[DFT (r2SCAN)] HfBaS3 (space group #62): V/N = 25 A^3/atom
[r2SCANh] Na4TiS4 (space group I-42m): computed Eg^dir = 3.55 eV, mass per unit volume = 1.81 g cm⁻³, formation energy with respect to competing phases = 61 meV atom⁻¹
[r2SCAN+U] NiVF8 (space group P-1): computed Eg^dir = 1.71 eV
[hybrid DFT (HSE06)] TiCa2GeO6 (space group #83): V/N = 11 A^3/atom
[DFT (PBE)] Co3DyB2 (space group #191): mass per unit volume = 9.20 g cm⁻³, formation energy with respect to competing phases = -18 meV atom⁻¹, electronic DOS g(EF) = 0.52 per eV per atom
[r2SCAN+rVV10] UBr2Cl (space group P21/m): mass per unit volume = 6.31 g cm⁻³, formation energy with respect to competing phases = -3 meV atom⁻¹, atomisation energy per atom = 4.54 eV per atom
[r2SCAN+D4] MoBr3 (space group #59): magnetic moment = 0.0 μ_B/atom
[DFT (r2SCAN)] Cr2SrS4 (space group #74): magnetic moment = 0.9 μ_B/atom
[DFT (r2SCAN)] cubic CaSiO3 perovskite (space group Pm-3m): mass per unit volume = 4.24 g cm⁻³, formation energy with respect to competing phases = 195 meV atom⁻¹, atomisation energy per atom = 6.14 eV per atom [experimental value: density = 4.25 g/cm³ (perovskite)]
[DFT (r2SCAN)] Ca3Lu2Hf3O12 (space group P1): mass per unit volume = 7.77 g cm⁻³, formation energy with respect to competing phases = 33 meV atom⁻¹, atomisation energy per atom = 7.08 eV per atom
[r2SCAN+U] FeLi2O4 (space group #122): mass per unit volume = 2.78 g cm⁻³, formation energy with respect to competing phases = 222 meV atom⁻¹
[r2SCAN+U] FeCa4O5 (space group #8): mass per unit volume = 3.79 g cm⁻³, formation energy with respect to competing phases = 33 meV atom⁻¹
[hybrid DFT (HSE06)] CuEr2O4 (space group #139) (remark: 4f levels left out): computed energy band gap = 2.6 eV
[r2SCAN+rVV10] In2CdPbTe4 (space group #123): magnetic moment = 0.0 μ_B/atom
[r2SCAN+U] Ti2CrNaO6 (space group #8): highest magnetic moment on any atom = 2.40 Bohr magnetons, spontaneous magnetization = 0.27 T, E(lowest non-FM order) − E(FM) = 0.0 meV per magnetic atom
[r2SCAN+rVV10] Nd4Sb3 (space group I-43d): E_f = -1.3 eV per atom
[DFT (r2SCAN)] Pb4Cd3Mg2 (space group #139): V/N = 26 A^3/atom
[DFT (r2SCAN)] CoTiB (space group #51): magnetic moment = 0.0 μ_B/atom
[DFT (r2SCAN)] AlV2B6 (space group #166): modulus of rigidity = 208 GPa, Young modulus = 483 GPa
[DFT (r2SCAN)] ordered Cd0.75Zn0.25S (space group #115): magnetic moment = 0.0 μ_B/atom
[DFT (r2SCAN)] Sc2CuNaS4 (space group #160): E_f = -1.7 eV per atom
[DFT (r2SCAN)] Na2LuYS4 (space group R-3m): E_f = -2.1 eV per atom
[r2SCAN+rVV10] CoFeSi (space group #156): magnetic moment = 1.0 μ_B/atom
[r2SCAN+U] double perovskite FeCoSr2O6 (space group #225): highest magnetic moment on any atom = 3.30 Bohr magnetons, spontaneous magnetization = 0.72 T, unsigned degree of spin polarisation at EF = 55 %, E(lowest non-FM order) − E(FM) = 18 meV per magnetic atom [experimental value: SrFe0.5Co0.5O3 (alloy, Pm-3m): saturation moment per atom = 0.6 μB]